Computed values

ReSeTe (space group P-6m2) / rVV10 / density of states within about 0.2 eV of the Fermi energy 0.974 states/eV per atom
GaSe, sheet / LAK / computed energy band gap 2.34 eV
Ge2SiN4 (space group P21/m), +2.4% biaxial strain in the (001) plane / DFT (LDA) / mh* (harmonic average over directions) 1.240 mₑ / mean in-plane stress σ∥ (positive = tensile) 8.961 GPa
Mg3B5C (space group Amm2), +2.4% biaxial strain in the (010) plane / AM05 / density of states within about 0.2 eV of the Fermi energy 0.163 states/eV per atom
AgRu (space group Cmmm) / DFT (PBE) / density of states within about 0.2 eV of the Fermi energy 1.209 states/eV per atom / ⟨vF⟩ 3.953 10⁵ m/s / spin polarization around the Fermi energy 6.32 % / highest spin moment of any atom 0.668 μB
full-Heusler Ni2MnGe, -3% uniaxial strain along [001] / DFT (PBEsol) / total magnetic moment per atom 0.96 Bohr magnetons per atom
SnCdPbTe3 (space group Cm), +1.5% uniaxial strain along [100] / PET-OMat-S (machine-learned potential) / energy difference ΔE with respect to the unstrained lattice 0.361 meV per atom / uniaxial normal stress (compression negative) 0.242 GPa
GaAsP2Se6 (space group P21) / DFT (LDA) / mh* (harmonic average over directions) 0.639 mₑ
BiCl3 (bismuth trichloride), nanosheet, -1.6% uniaxial strain in its plane, at right angles to a shortest lattice vector / DFT (PBE) / energy difference ΔE with respect to the unstrained lattice 0.618 meV per atom / uniaxial stress (tension positive) -0.121 N/m
Cu3SSe2 (space group Cmcm) / DFT (r2SCAN) / density of states within about 0.4 eV of the Fermi energy 0.330 states/eV per atom
In2BSb3 (space group Imm2) / DFT (PBEsol) / transverse wave speed cT in a polycrystalline solid 2.179 km/s / Debye temperature derived from elastic moduli 237.9 K
LuScLa2O6 (space group Pm) / DFT (PBE) / shortest Sc nearest-neighbour distance 2.007 Å / maximum distance from Sc to its first-shell neighbors 2.048 Å
Sn2GeSiO8 (space group Imm2), -3.6% biaxial strain in the (001) plane / SevenNet-l3i5+D3(BJ) (machine-learned potential) / average volume per atom 10.1 A^3/atom
NiLiO6Cl (space group P312) / DFT (PBE) / me* 2.70 mₑ
TaTi (space group Cmmm) / DFT (PBE) / average volume per atom 17.7 A^3/atom
Sb4S3Se3 (space group P21/m), +1% biaxial strain in the (001) plane / r2SCAN+D3(BJ) / maximum distance from Sb to its first-shell neighbors 3.490 Å / out-of-plane strain ε⊥ for the (001) orientation -0.903 %
monoclinic AlGaO3, +2.4% biaxial strain in the (010) plane, other dimensions held / DFT (PBE) / computed energy band gap 2.58 eV; vs measured: AlGaO3 (alloy, R-3c): band gap = 6.45 eV (film, XPS energy-loss onset)
InGaS2, sheet, +1.5% uniaxial strain in its plane, at right angles to a shortest lattice vector / PBE0@PBE (remark: doubtful) / IP 7.04 eV
wurtzite cadmium sulphide (space group P63mc) / PBE0@PBE / computed energy band gap 2.87 eV; vs measured: band gap = 2.4 eV (bulk)
ordered Hf0.5Zr0.5Ni3 (space group P-6m2), +3% uniaxial strain along [11-20] / DFT (PBEsol) / density of states within about 0.2 eV of the Fermi energy 0.274 states/eV per atom
ordered NbAs0.5P0.5 (space group Pc) / DFT (PBE) / cell parameter a 4.821 Å / b 4.821 Å / lattice parameter c 6.270 Å / D_calc 7.199 g/cm3 / average nearest-neighbor distance 2.567 Å / angle between the a and c axes of the conventional cell 112.6 °
Ta2TiHfSi4 (space group Pmm2) / rev-vdW-DF2 (remark: doubtful: the cell isn't fully relaxed) / density of states within about 0.2 eV of the Fermi energy 0.503 states/eV per atom
InBP2 (space group P-4m2) / DFT (PBEsol) / average volume per atom 17.5 A^3/atom
YScO3 (yttrium scandate) (space group R3c), on the lattice of YLuO3 / DFT (PBEsol) / lowest ω_opt(Γ) (< 0 if imaginary) 139.9 cm^-1